Calculations on an arsenic atom occupying a germanium lattice site (As_{Ge}) (site 2 of 2) in CGe3Si4 [Amm2] (substitution level 1/12) with GFN1-xTB (tight binding) yield an average DOS within approximately ±0.4 eV of the Fermi level of 0.124 states/eV per atom.

Calculations on Pt2Al3 [P-3m1] (under -0.8% of biaxial strain in the (0001) plane) with RPBE yield an average DOS within approximately ±0.4 eV of the Fermi level of 0.185 states/eV per atom.

Calculations on an aluminum atom occupying a silicon lattice site (Al_{Si}) (site 1 of 2) in Si4TaTi3 [Pmmm] (substitution level 1/16) with RPBE yield an average DOS within approximately ±0.4 eV of the Fermi level of 0.575 states/eV per atom.

Calculations on C2SiW [P3m1] (with -0.5% equibiaxial strain parallel to (0001) in the ordered crystal's frame) with PW91 yield an average DOS within approximately ±0.4 eV of the Fermi level of 0.340 states/eV per atom.

With DFT-PBE, we obtain for Ge3PbSi2 [Pmn2_1] an average DOS within approximately ±0.4 eV of the Fermi level of 0.084 states/eV per atom.

With r2SCAN+rVV10, we obtain for a nickel atom occupying an aluminum lattice site (Ni_{Al}) in Al2Th [Fd-3m] (substitution level 1/16) an average DOS within approximately ±0.4 eV of the Fermi level of 0.767 states/eV per atom.

Calculations on a neutral Mn vacancy in BaMn2As2 [I4/mmm] (25-atom cell) with DFT-PBEsol yield an average DOS within approximately ±0.4 eV of the Fermi level of 0.460 states/eV per atom, a spin polarization near the Fermi level of 12.57 %, a total spin magnetic moment of the cell of 3.32 Bohr magnetons and a largest local magnetic moment (spin contribution) of 3.002 Bohr magnetons.

Calculations on a neutral iridium vacancy defect (Vac_{Ir}) in C15 Ir2Y (24-atom supercell) with DFT (LDA) yield an average DOS within approximately ±0.4 eV of the Fermi level of 0.729 states/eV per atom.

With DFT-PBE, we obtain for a neutral Hf vacancy (14-fold site) in Hf10CuSn7 [P-31m] (36-atom cell) an average DOS within approximately ±0.4 eV of the Fermi level of 0.607 states/eV per atom.

With DFT-r2SCAN, we obtain for O substituting for N (site 2 of 5) in Ga6N5P [P3m1] (1 in 15) an average DOS within approximately ±0.4 eV of the Fermi level of 0.079 states/eV per atom.

With DFT-PBE, we obtain for Y2AlSnSi2 [P-1] an average DOS within approximately ±0.4 eV of the Fermi level of 0.403 states/eV per atom.

With DFT-r2SCAN, we obtain for an arsenic atom occupying a silicon lattice site (As_{Si}) (next to 2 Co, 2 Ni and 6 Si) in CoNi3Si8 [Pmmm] (12.5% As substitution) an average DOS within approximately ±0.4 eV of the Fermi level of 0.253 states/eV per atom.

With PBE+D3(BJ), we obtain for NbSeTe [P-3m1] (remark: doubtful) an average DOS within approximately ±0.4 eV of the Fermi level of 0.770 states/eV per atom.

Calculations on a phosphorus atom occupying a germanium lattice site (P_{Ge}) (site 1 of 3) in C3Ge3Si5Sn [P1] (substitution level 1/6) with DFT-r2SCAN yield an average DOS within approximately ±0.4 eV of the Fermi level of 0.135 states/eV per atom.

Calculations on MoSi8W3 [C2/m] with RPBE yield an average DOS within approximately ±0.4 eV of the Fermi level of 0.119 states/eV per atom.

With WC, we obtain for a cadmium atom occupying a silver lattice site (Cd_{Ag}) (13-fold site) in Ag2NiSn [P4/nmm] (25% Cd substitution) an average DOS within approximately ±0.4 eV of the Fermi level of 0.423 states/eV per atom.

Calculations on a neutral H interstitial in WMoN2 [Pmm2] (32-atom cell) with DFT-PBE yield an average DOS within approximately ±0.4 eV of the Fermi level of 0.490 states/eV per atom.

Calculations on a neutral N-on-As antisite (site 1 of 3) in B2NAs [Pm] (24-atom cell) with GFN1-xTB (tight binding) (remark: doubtful: this method may have relaxed the cell to another structure than the given one) yield an average DOS within approximately ±0.4 eV of the Fermi level of 0.185 states/eV per atom.

With DFT-PBE, we obtain for Al2Cu [P-3m1] (biaxially strained by +2% in the (0001) plane ({111} in cubic notation)) (remark: doubtful) an average DOS within approximately ±0.4 eV of the Fermi level of 0.303 states/eV per atom.

With DFT-PBEsol, we obtain for Pb substituting for Sb in La2Sb [I4/mmm] (1 in 10) an average DOS within approximately ±0.4 eV of the Fermi level of 1.178 states/eV per atom.

Calculations on HfN5Ti2Zr2 [C2/m] with DFT-PBEsol yield an average DOS within approximately ±0.4 eV of the Fermi level of 0.374 states/eV per atom.

With DFT-PBEsol, we obtain for α-CNb2 [Pnma] an average DOS within approximately ±0.4 eV of the Fermi level of 0.448 states/eV per atom.

When Fe3Sn (P63/mmc) is measured, the ordered moment is 2.2 μB (for Fe, saturation magnetisation). With DFT-PBEsol, we obtain for D019 Fe3Sn [P63/mmc] an average DOS within approximately ±0.4 eV of the Fermi level of 0.740 states/eV per atom, a spin polarization near the Fermi level of -20.36 % and a largest local magnetic moment (spin contribution) of 2.357 Bohr magnetons.

Calculations on AgZn [R-3m] with DFT-PBE yield an average DOS within approximately ±0.4 eV of the Fermi level of 0.273 states/eV per atom.

Calculations on a phosphorus atom occupying a carbon lattice site (P_{C}) in cubic antiperovskite CMgNi3 (substitution level 1/8) with DFT-PBE yield an average DOS within approximately ±0.4 eV of the Fermi level of 0.585 states/eV per atom.

With DFT-PBEsol, we obtain for Al3Co4Fe [Im-3m] an average DOS within approximately ±0.4 eV of the Fermi level of 0.510 states/eV per atom, a spin polarization near the Fermi level of 21.67 % and a largest local magnetic moment (spin contribution) of 2.678 Bohr magnetons.

Calculations on an arsenic atom occupying a selenium lattice site (As_{Se}) (next to 3 Mo) in MoSe4Ta [P-6m2] (substitution level 1/16) with optB86b-vdW yield an average DOS within approximately ±0.4 eV of the Fermi level of 0.454 states/eV per atom.

With optB88-vdW, we obtain for Ag3Au3In2 [Pmm2] an average DOS within approximately ±0.4 eV of the Fermi level of 0.289 states/eV per atom.

Calculations on an iridium atom occupying a cobalt lattice site (Ir_{Co}) in B2 AlCo [Pm-3m] (substitution level 1/16) with DFT-PBE (remark: doubtful) yield an average DOS within approximately ±0.4 eV of the Fermi level of 0.443 states/eV per atom.

With DFT-PBE, we obtain for PdSe [P4_2/m] (remark: doubtful: the average over energy may be far from the value at the Fermi level itself, and can even change the other way) an average DOS within approximately ±0.4 eV of the Fermi level of 0.215 states/eV per atom.

With DFT-PBE, we obtain for Zr2CN [P-6m2] an average DOS within approximately ±0.4 eV of the Fermi level of 0.264 states/eV per atom.

Calculations on NbSe2 [Cm] with rev-vdW-DF2 (remark: doubtful) yield an average DOS within approximately ±0.4 eV of the Fermi level of 0.729 states/eV per atom.